DFT results

PET-MAD-S 1.6 (machine-learned potential) gives ordered Mg₀.₂Zn₀.₈Se (space group R3m, No. 160) a formation energy of -0.98 eV per atom.

PBEsol predicts that HfScAu₈Zn₂ (space group P-1, No. 2) (external pressure of 1.5 GPa) (remark: without LO-TO splitting) has a highest zone-center phonon frequency of 240 cm⁻¹.

r2SCAN gives AlAs (space group P4₂/mnm, No. 136) (uniaxially strained by -1.2% along [110]) a lowest optical phonon at the zone centre (negative if imaginary) of 18.35 cm⁻¹, a mean lattice thermal conductivity at 300 K of 33.06 W/(m K), a lattice thermal conductivity across the c axis at 300 K of 27.96 W/(m K), a lattice thermal conductivity along the c axis at 300 K of 43.25 W/(m K) and a mean lattice thermal conductivity at 300 K with a single isotope of each element of 33.06 W/(m K). Experiment gives unstrained AlAs (F-43m) a thermal conductivity of 91 W/(m K) (300 K, handbook value) and a thermal conductivity of 98 W/(m K) (300 K). Experiment gives unstrained AlAs (zincblende, F-43m) a thermal conductivity of 0.91 W/(cm K) (300 K).

MACE-MPA-0 (machine-learned potential) gives Zr₃NbPd₂ (space group P4/mmm, No. 123) (remark: without LO-TO splitting) a highest zone-center phonon frequency of 185 cm⁻¹.

LDA gives RuIrCu (space group P4/nmm, No. 129) a density of states within about 0.2 eV of the Fermi level of 0.738 states/eV per atom.

PBEsol predicts that Rb3NaAuICl2 (space group Pm) (+0.75% shear strain between [100] and [010]) has a theoretical band gap of 3.01 eV.

HSE06 gives B1 CdS (biaxially strained by +1% in the (110) plane) a density of 5.849 g/cm³, a mean distance to the nearest neighbour of 2.729 Å, a shortest distance from S to its first shell of neighbours of 2.729 Å, a longest distance from S to its first shell of neighbours of 2.754 Å and a strain normal to the (110) plane of -0.827 %. In the lab, unstrained CdS (greenockite, hexagonal, P63mc) shows a density of 4.82 g/cm³.

r2SCAN gives ordered ZnGe₀.₅Si₀.₅Sb₀.₅P₁.₅ (space group P1, No. 1) (with the lattice vectors of Zn₂SnSiSbP₃) (remark: doubtful) a static dielectric constant of 14.3.

r2SCAN gives Mn₂Fe₂PdCo (space group P2/m, No. 10) a theoretical band gap of 0.00 eV.

r2SCAN predicts that ordered Hg₀.₂₅Zn₀.₇₅Se₀.₅Te₀.₅ (space group P3m1, No. 156) (uniaxially strained by -1.5% along [11-20]) has a lattice constant a of 4.234 Å, a lattice constant c of 14.09 Å, a density of 6.215 g/cm³, a mean distance to the nearest neighbour of 2.558 Å, a shortest distance from Te to its first shell of neighbours of 2.608 Å and a longest distance from Te to its first shell of neighbours of 2.769 Å.

HSEsol predicts that Li₂LaInO₄ (space group I-42m, No. 121) has a theoretical band gap of 4.73 eV.

LAK predicts that Zr4FeNi (space group I422) (remark: doubtful: it includes the strain energy of another functional's geometry) has an energy of mixing from Zr2Ni and Zr2Fe in the I4/mcm structure of 5.345 meV/atom.

PET-OMat-S (machine-learned potential) gives Ag₂AsS₃ (space group Imm2, No. 44) (ε_biax = -4.5% in the (100) plane, all other strains zero) an energy relative to the unstrained cell of 28.85 meV/atom and a mean in-plane stress, positive in tension of -4.876 GPa.

HSE06 gives Al2S2Se (space group Imm2) a mean electron effective mass of 0.39 electron masses.

MS-B86bl predicts that K₂MgGeCl₆ (space group R-3, No. 148) has a theoretical smallest direct gap of 3.821 eV.

HSE12s+SOC predicts that BaPdZn₂ (space group R-3m, No. 166) (remark: without LO-TO splitting) has a highest zone-center phonon frequency of 163 cm⁻¹.